Simulation summary

formula, space group, system, method, remark, calculated band gap [eV], measured
cesium niobate, P4mm, -, evGW0@PBEsol, -, 3.58, -
Ca2Mg3Pd2, C2/m, -, r²SCAN, -, 0.00, -
NbCuSn, P6_3/mmc, -, HSE06, -, 0.00, -
ordered In0.5Ga0.5P0.5As0.5, R3m, -4.5% equibiaxial strain in (0001), r²SCAN, -, 0.42, -
Cu2ZnGeS3Te, Cm, applied [001]–[010] shear of +1.5%, SCAN, -, 0.39, -
Cr2Mn3Al, P4/mmm, -1.5% equibiaxial strain in (001), HSE06, -, 0.00, -
AgGaSe2O8, C2/m, on the lattice of AgInSe2O8, r2SCAN0, -, 4.07, -
MnRuAuAl, F-43m, -, PBEsol, -, 0.00, -
Ga3N2As, I-4m2, -, WC, -, 0.00, -
TiPd, P4/mmm, -, HSE06, -, 0.00, -
ordered Zr0.5Ti0.5F3, Fm-3m, -, vdW-DF-C09, not the ground state, 0.00, -
LaNiO3, Imma, applied [010]–[001] shear of +2.25%, r2SCAN+SOC, -, 0.00, "unstrained LaNiO3 (R-3c): band gap 0 eV (a metal, no gap)"
MgZn2In2Se6, P1, +1% biaxial strain in the (100) plane, r²SCAN, -, 1.45, -
BiCuO4, Cmmm, -0.5% equibiaxial strain in (001), HISS, doubtful: it relaxed to a cell whose proportions differ from the given one's by over 8%, 0.00, -
CaCu4As2, R-3m, -, HSE06, -, 0.00, -
Co2B, I4/mcm, at 8 GPa, HSE12s, doubtful: it relaxed to a cell whose proportions differ from the given one's by over 8%, 0.00, "Co2B (I4/mcm) at ambient pressure: band gap 0 eV (a metal, no gap)"